DFT results

Formula & Symmetry & System & measured & Theory & Remark & Theoretical bandgap energy [eV] \\
\hline
CuNi2Si & P4/mmm & - & - & DFT-HSE06 & - & 0.00 \\
ZrPtPd2 & P4/mmm & - & - & r²SCAN+rVV10 & - & 0.00 \\
ordered Mo2.5W0.5Pt & C2/m & - & - & HSEsol & - & 0.00 \\
TaHfF6 & Fm-3m & on the lattice of HfVF6 & - & DFT-HSE06 & doubtful: a missing or small moment may come from starting with too little spin, or none & 0.00 \\
AgBiOTe & P4/nmm & +1.5% shear strain between [001] and [110] & - & DFT-r2SCAN & doubtful: the cell may not be fully relaxed & 0.35 \\
ordered CuScS0.5Te1.5 & C2 & +0.5% biaxial strain in the (100) plane & - & DFT-HSE06 & - & 0.46 \\
CsH2N & Cm & - & - & vdW-DF2 & - & 1.62 \\
MgPb4S5 & R-3m & at 1 GPa & - & HISS & - & 0.84 \\
ordered Ba0.25Ca0.75Se & Cmmm & - & - & DSH & - & 3.49 \\
CdO & P6_3/m & - & CdO (phase not stated): band gap = 0.84 eV (low-temperature data where available) & B1WC & - & 1.39 \\
Cu2BeGeTe3Se & P1 & - & - & GW (G₀W₀@r²SCAN) & - & 0.54 \\
chalcopyrite MgSiAs2 & I-42d & +3.6% shear strain between [001] and [100] & unstrained MgSiAs2 (I-42d): band gap = 1.83 eV & DFT (LDA) & - & 1.12 \\